PET-OMAD-S (machine-learned potential) gives ordered Sn0.3Si0.7 (R3m) a G_Hill of 31.28 GPa, an E_Hill of 81.22 GPa, a C11 of 115.2 GPa, a C12 of 45.42 GPa, a C13 of 38.87 GPa and a C33 of 126.8 GPa.
In experiments on MgSiO3 (R-3), the shear modulus is 130 GPa (Brillouin scattering), the C11 is 472 GPa (ilmenite structure, 298 K), the C12 is 168 GPa (ilmenite, single crystal), the C13 is 70 GPa (ilmenite structure, 298 K) and the C33 is 368 GPa (single crystal, Brillouin spectroscopy at room conditions). In experiments on MgSiO3 (phase not stated), the Young's modulus is 90 GPa (ceramic). rigid-ion Morse (force field) gives MgSiO3 ilmenite a G_Hill of 76.75 GPa, an E_Hill of 202.9 GPa, a C11 of 361.6 GPa, a C12 of 154.0 GPa, a C13 of 81.87 GPa and a C33 of 353.9 GPa.
PBE gives SnTiPb2O6 (Fm-3m) a G_Hill of 35.80 GPa, an E_Hill of 99.90 GPa, a C11 of 262.9 GPa, a C12 of 106.7 GPa and a C44 of 19.95 GPa.
PET-OMat-S (machine-learned potential) gives Ti2Ru4AgAl3 (P4mm) a G_Hill of 72.07 GPa, an E_Hill of 187.4 GPa, a C11 of 291.9 GPa, a C12 of 102.9 GPa, a C13 of 125.5 GPa and a C33 of 164.0 GPa.
r²SCAN predicts that In3GaAs4 (P3m1) (remark: doubtful) has a G_Hill of 28.51 GPa, an E_Hill of 73.24 GPa, a C11 of 96.11 GPa, a C12 of 44.58 GPa, a C13 of 27.36 GPa and a C33 of 118.9 GPa.
PBE+D3(BJ) predicts that GeSSe (P3m1) has a G_Hill of 22.40 GPa, an E_Hill of 56.55 GPa, a C11 of 127.5 GPa, a C12 of 42.62 GPa, a C13 of 16.08 GPa and a C33 of 34.34 GPa.
PBE gives YGa2N3 (P-3m1) a G_Hill of 72.86 GPa, an E_Hill of 192.1 GPa, a C11 of 321.9 GPa, a C12 of 123.2 GPa and a C13 of 81.80 GPa.
As measured, GeO2 (amorphous, vitreous) has a Young's modulus of 43.3 GPa (298 K). As measured, GeO2 (tetragonal, P42/mnm) has a shear modulus of 150 GPa. MACE-MPA-0+D3(BJ) (machine-learned potential) predicts that ideal beta-cristobalite GeO2 has a G_Hill of 30.68 GPa, an E_Hill of 83.70 GPa, a C11 of 123.9 GPa, a C12 of 91.93 GPa and a C44 of 47.40 GPa.
MACE-MPA-0 (machine-learned potential) gives MnCrGe2 (Fm-3m) a G_Hill of 4.45 GPa, an E_Hill of 13.00 GPa, a C11 of 64.95 GPa, a C12 of 49.19 GPa, a C44 of 2.98 GPa and a Poisson's ratio (Voigt–Reuss–Hill average) of 0.460.
MACE-MPA-0 (machine-learned potential) predicts that NiIrMn6 (P-6m2) has a G_Hill of 101.8 GPa, an E_Hill of 249.6 GPa, a C11 of 337.5 GPa, a C12 of 96.99 GPa, a C13 of 44.38 GPa and a C33 of 324.8 GPa.
PBEsol predicts that ordered Sn0.5Ge0.5Se0.5Te0.5 (P4/mmm) has a G_Hill of 33.17 GPa, an E_Hill of 81.95 GPa, a C11 of 92.34 GPa, a C12 of 54.17 GPa, a C13 of 4.86 GPa and a C33 of 151.7 GPa.
Experimentally, KCl (Fm-3m) has a shear modulus of 9.5 GPa (rock salt, 295 K, Hill average from single-crystal elastic constants, ultrasonic pulse), a Young's modulus of 24.25 GPa (NaCl structure, polycrystal, 298 K, Voigt-Reuss-Hill average of single-crystal constants, from single-crystal elastic constants), a C11 of 40.69 GPa (NaCl type, single crystal, 298 K, adiabatic), a C12 of 6.9 GPa (295 K), a C44 of 6.33 GPa (NaCl structure, single crystal, ultrasonic pulse superposition) and a Poisson's ratio of 0.27 (cubic, polycrystal, 293 K). PET-OMAD-S (machine-learned potential) gives KCl a G_Hill of 9.80 GPa, an E_Hill of 24.86 GPa, a C11 of 41.25 GPa, a C12 of 6.20 GPa, a C44 of 6.51 GPa and a Poisson's ratio (Voigt–Reuss–Hill average) of 0.268.
PET-OMat-S (machine-learned potential) gives PtCu3 (Pm-3m) a G_Hill of 62.56 GPa, an E_Hill of 167.6 GPa, a C11 of 220.2 GPa, a C12 of 151.0 GPa, a C44 of 92.94 GPa and a Poisson's ratio (Voigt–Reuss–Hill average) of 0.340.
PBE predicts that Ga3As2Sb (I-4m2) (remark: doubtful: the k-mesh, or the interpolation on it, may be too coarse) has a G_Hill of 33.76 GPa, an E_Hill of 84.28 GPa, a C11 of 105.5 GPa, a C12 of 22.85 GPa, a C13 of 39.25 GPa and a C33 of 88.69 GPa.
MACE-MPA-0 (machine-learned potential) gives Cu3Zn5O8 (Amm2) a G_Hill of 25.82 GPa, an E_Hill of 72.38 GPa, a Poisson's ratio (Voigt–Reuss–Hill average) of 0.402, a speed of sound (longitudinal, polycrystalline) of 5.348 km/s, an aggregate shear-wave velocity V_S of 2.169 km/s and a Debye temperature (elastic) of 317.6 K.
PET-MAD-S 1.6 (machine-learned potential) gives Sc2Sb2SeTe5 (Pm) a G_Hill of 19.23 GPa, an E_Hill of 46.87 GPa, a Poisson's ratio (Voigt–Reuss–Hill average) of 0.218, a speed of sound (longitudinal, polycrystalline) of 3.081 km/s, an aggregate shear-wave velocity V_S of 1.849 km/s and a Debye temperature (elastic) of 193.8 K.
In the lab, BN (cubic, F-43m) shows a shear modulus of 409 GPa. In the lab, BN (α, P63/mmc) shows a Young's modulus of 33.73 GPa (ceramic, 298 K, hot-pressed, perpendicular to pressing direction). rev-vdW-DF2 predicts that BN (P-6m2) has a G_Hill of 96.30 GPa, an E_Hill of 235.0 GPa, a C11 of 889.0 GPa, a C12 of 201.1 GPa and a C13 of -0.59 GPa.
Experiment gives unstrained InSb (zincblende, F-43m) a shear modulus of 24.2 GPa (isotropic polycrystal average) and a Young's modulus of 61.9 GPa (isotropic polycrystal average). PBE gives InSb (F-43m) (on the lattice of GaSb) a G_Hill of 17.74 GPa, an E_Hill of 49.83 GPa, a C11 of 100.7 GPa, a C12 of 79.66 GPa and a C44 of 25.17 GPa.
PET-OMat-S (machine-learned potential) predicts that Sc2InAl2N5 (C2/c) has a G_Hill of 129.3 GPa, an E_Hill of 320.1 GPa, a largest normal-mode wavenumber at the simulation cell's Brillouin-zone center of 668.9 cm-1, an energy measured from that of the Imm2 ordering with an unlike-pair fraction of 37% of 5.521 meV per atom, a Poisson's ratio (Voigt–Reuss–Hill average) of 0.237 and a speed of sound (longitudinal, polycrystalline) of 8.571 km/s.
PBE+D3(BJ) gives HfPI (P3m1) a G_Hill of 24.82 GPa, an E_Hill of 59.68 GPa, a C11 of 100.8 GPa, a C12 of 21.96 GPa and a C13 of 7.70 GPa.
SevenNet-0 (machine-learned potential) gives AlGaAuSb3 (Imm2) a G_Hill of 8.38 GPa, an E_Hill of 23.76 GPa, a Poisson's ratio (Voigt–Reuss–Hill average) of 0.417, a speed of sound (longitudinal, polycrystalline) of 3.145 km/s, an aggregate shear-wave velocity V_S of 1.183 km/s and a Debye temperature (elastic) of 128.0 K.
MACE-MPA-0 (machine-learned potential) gives ordered CdSn0.5Si0.25Ge0.25O3 (R-3) a G_Hill of 79.15 GPa, an E_Hill of 205.9 GPa, a Poisson's ratio (Voigt–Reuss–Hill average) of 0.301, a speed of sound (longitudinal, polycrystalline) of 6.228 km/s, an aggregate shear-wave velocity V_S of 3.322 km/s and a Debye temperature (elastic) of 491.8 K.
PET-MAD-S 1.6 (machine-learned potential) gives TaTi2HfSi8 (Pm) a G_Hill of 97.15 GPa, an E_Hill of 237.1 GPa, a Poisson's ratio (Voigt–Reuss–Hill average) of 0.220, a speed of sound (longitudinal, polycrystalline) of 6.510 km/s, an aggregate shear-wave velocity V_S of 3.900 km/s and a Debye temperature (elastic) of 524.1 K.
Experiment gives MgCr2O4 (I41/amd) an ordered moment of 1.63 μB (for Cr, neutron powder diffraction). PBEsol gives MgCr2O4 (I41/amd) a G_Hill of 60.23 GPa, an E_Hill of 162.6 GPa, a largest on-site spin moment of 2.298 Bohr magnetons, a Poisson's ratio (Voigt–Reuss–Hill average) of 0.350 and a speed of sound (longitudinal, polycrystalline) of 7.620 km/s.